Calculated properties

At the DFT (PBEsol) level, rock-salt YAs (Fm-3m) (on the lattice of NpAs) (remark: without LO-TO splitting) shows a maximum zone-center phonon frequency (no LO-TO splitting) of 199 cm-1.
According to DFT (r2SCAN), MoPt2-type VNi2 has an average volume per atom of 11.1 Å^3/atom. When VNi2 (Immm) is measured, the volume is 11.57 Å³/atom (diffraction).
At the revTPSS level, AgNbO3 (R-3, No. 148) shows a calculated electronic band gap of 2.25 eV. As measured, AgNbO3 (Pbcm) has a band gap of 2.8 eV (polycrystal, UV-vis absorption).
According to r2SCAN+D3(BJ)-ATM, ZrSn5Ga2O2 (Amm2, No. 38) has an average volume per atom of 20.3 Å^3/atom.
At the DFT (PBEsol) level, GaAl4As2Sb3 (I-4m2, No. 119) (biaxially strained by -1.5% in the (001) plane, cell otherwise fixed) shows a directionally averaged hole effective mass (harmonic mean) of 0.175 m_e, a total energy per atom referenced to zero strain of 5.256 meV per atom and an average in-plane stress (tensile positive) of -2.136 GPa.
At the MACE-MPA-0 (machine-learned potential) level, rock-salt NpBi shows a formation energy from the elements of 0.08 eV/atom.
At the HISS level, C7H4Cl2O (P21, No. 4) (biaxially strained by -1.5% in the (001) plane) (remark: doubtful) shows a directionally averaged hole effective mass (harmonic mean) of 2.530 m_e.
At the PET-OMat-S (machine-learned potential) level, Nb4RuCo4Ni (P4/mmm, No. 123) (remark: without LO-TO splitting) shows a maximum zone-center phonon frequency (no LO-TO splitting) of 215 cm-1.
According to hybrid DFT (HSE06), K3FeO4 (I4/mmm) has a formation energy from the elements of -1.22 eV/atom.
At the MGGAC level, SnBiTe3 (R-3) shows a calculated electronic band gap of 1.00 eV.
At the rev-vdW-DF2 level, NbS2 (P-6m2, No. 187) shows a formation energy from the elements of -1.22 eV/atom. When NbS2 (phase not stated) is measured, the formation enthalpy is -356 kJ/mol (298.15 K).
According to PET-OMat-S (machine-learned potential), Nb3V5Ag (Imm2) has a lowest optical-branch frequency at the BZ center (negative for an imaginary mode) of 86.58 cm-1.